| crystal | symmetry | case | theory | remark | result | measured |
|---|---|---|---|---|---|---|
| CsLiCdF4 | P4/mmm | - | GGA-PBE | - | calculated energy gap 3.12 eV | - |
| Fe3NiP4 | Pm | -1.5% uniaxial strain along [100] | revTPSS | - | average volume per atom 11.1 Å^3/atom | - |
| Mg1 P2 S6 Sn1 | - | isolated sheet | HSE06@PBE | - | ionization potential (IP) 6.12 eV | - |
| Te-I | - | uniaxially strained by +3.6% along [0001] | LDA | without LO-TO splitting | top zone-centre optical mode 121 cm-1 | unstrained Te (P3221): highest zone-centre phonon 141 cm⁻¹ (Raman at room temperature) |
| Hf2 O6 Zr1 | Immm | - | PBE0 | - | calculated minimum vertical band gap 5.969 eV | - |
| Ge2 S5 Sb1 Sc1 | P3m1 | - | LDA | without LO-TO splitting | top zone-centre optical mode 336 cm-1 | - |
| Al2 B3 N6 Y1 | P6̄m2 | - | rVV10 | - | enthalpy of formation 0.27 eV/atom | - |
| ordered HgS₀.₅Se₀.₅ | P3m1 | - | r²SCAN | - | average volume per atom 27.9 Å^3/atom | - |
| gamma-Ge₃N₄ | Fd3̄m | - | GGA-PBE | - | average volume per atom 10.3 Å^3/atom | - |
| Au3 Si1 Sn3 | Cm | - | PET-OMat-S (machine-learned potential) | without LO-TO splitting | top zone-centre optical mode 245 cm-1 | - |
| Si2 Ta2 Ti3 W1 | Pm | - | WC | - | density of states N(E) averaged over approximately EF ± 0.2 eV 1.219 states/eV per atom | - |
| I1 Mg1 Sc1 Se2 | I4̄m2 | - | GGA-PBEsol | - | minimum optical phonon frequency ω_min at the Γ point (imaginary modes negative) 34.88 cm-1 | - |
| Al2 Cu1 Ni1 | R3m | - | GGA-PBE | - | density of states N(E) averaged over approximately EF ± 0.2 eV 0.467 states/eV per atom; mean Fermi velocity ⟨vF⟩ 5.170 10⁵ m/s; ħω_p (directional average) 5.882 eV; basal-plane Drude plasma energy ħω_p 5.608 eV; bare c-axis plasma frequency ωp,c 6.394 eV; orientation-averaged ρλ product 10.04 10⁻¹⁶ Ω m² | - |
| Cd2 Mg1 S3 | P3m1 | - | SevenNet-l3i5 (machine-learned potential) | - | elastic modulus C44 13.77 GPa; Poisson's ratio (Voigt–Reuss–Hill average) 0.362; polycrystalline longitudinal sound velocity 4.388 km s⁻¹; transverse sound velocity vt of the polycrystalline aggregate 2.041 km s⁻¹; Debye temperature ΘD from the average sound velocity 233.6 K | - |
| SiGe | P3m1 | -1% biaxial strain in the (10-10) plane | GW (G0W0@LDA) | - | calculated energy gap 0.59 eV | Si0.5Ge0.5 (alloy, amorphous): optical gap 1.45 eV (film, hydrogenated a-Si,Ge:H, about 50 at.% Ge, glow discharge, Tauc plot) |
| MnPtAs | P42/mmc | - | revTPSS | - | magnetic moment 1.51 μB per atom | - |
| S1 Zn1 | P4₂/mnm | - | GGA-PBEsol | - | incompressibility 72 GPa | S1 Zn1 (cubic, F-43m): bulk modulus 76.5 GPa (single crystal, 293 K, from single-crystal elastic constants) |
| HfZrCN | P4/mmm | - | r²SCAN | - | density of states N(E) averaged over approximately EF ± 0.2 eV 0.218 states/eV per atom; mean Fermi velocity ⟨vF⟩ 9.085 10⁵ m/s; Voigt–Reuss–Hill shear modulus 198.9 GPa; Young's modulus (Voigt–Reuss–Hill average) 475.9 GPa; elastic modulus C11 521.8 GPa; elastic modulus C12 151.3 GPa | - |
| Fe3Si | Fm-3m | - | LDA | - | magnetic moment 1.22 μB per atom | saturation moment per atom 1.2 μB (saturation magnetization) |
| ordered In₁.₅Ga₀.₅O₃ | R3 | ε_biax = -1% in the (0001) plane | HSE06@PBE | - | calculated energy gap 2.69 eV | - |
| HfZrN | Cmmm | -3.6% biaxial strain in the (100) plane, other dimensions held | GGA-PBE | - | density of states N(E) averaged over approximately EF ± 0.2 eV 0.456 states/eV per atom; total energy per atom referenced to zero strain 65.94 meV atom⁻¹; average of the two in-plane principal stresses (tension taken as positive) -19.99 GPa | - |
| m-ZrO₂ | - | - | GGA-PBE | - | CBM effective mass 1.42 m₀ | - |
| Sr3In3Si2TaO14 | P321 | - | HSE06 | - | calculated minimum vertical band gap 4.742 eV | - |
| C2 Ge2 Pb5 Sn1 | R3m | - | r²SCAN | - | calculated energy gap 0.00 eV | - |
| Ge1 O6 Si2 | C222 | ε_biax = +1.5% in the (001) plane | MACE-MPA-0+D3(BJ) (machine-learned potential) | - | total energy per atom referenced to zero strain 2.441 meV atom⁻¹; average of the two in-plane principal stresses (tension taken as positive) 1.793 GPa | - |
| Cr1 Mo1 O6 | P4mm | - | GGA-PBEsol | - | volumetric mass density 3.769 g/cm³; average nearest-neighbor distance ⟨dNN⟩ 1.710 Å; cell length a 5.062 Å; mean Cr-site bond distance (CN = 5) 1.739 Å | - |
| TiSi2GeO8 | P-1 | on the lattice of SnSi2GeO8 | GGA-PBEsol | doubtful | CBM effective mass 1.81 m₀ | - |
| Br3 Cs2 F3 Pb2 | Pmm2 | - | HSE06@PBE | - | calculated energy gap 3.66 eV | - |
| C2 In2 Mn3 Re3 | P4mm | - | WC | not the ground state | magnetic moment 0.64 μB per atom | - |
| MgZnSe2 | P3m1 | - | GGA-PBEsol | without LO-TO splitting | top zone-centre optical mode 292 cm-1 | - |
| Al1 Ga1 Mg1 O4 | Imma | under biaxial strain of +3% in the (001) plane, other dimensions fixed | AM05 | - | mh* (harmonic average over directions) 1.661 m₀ | - |
| Ga1 Lu1 O3 | P6₃/mmc | uniaxially strained by -1.2% along [11̄00] | GGA-PBEsol | - | average volume per atom 11.7 Å^3/atom | - |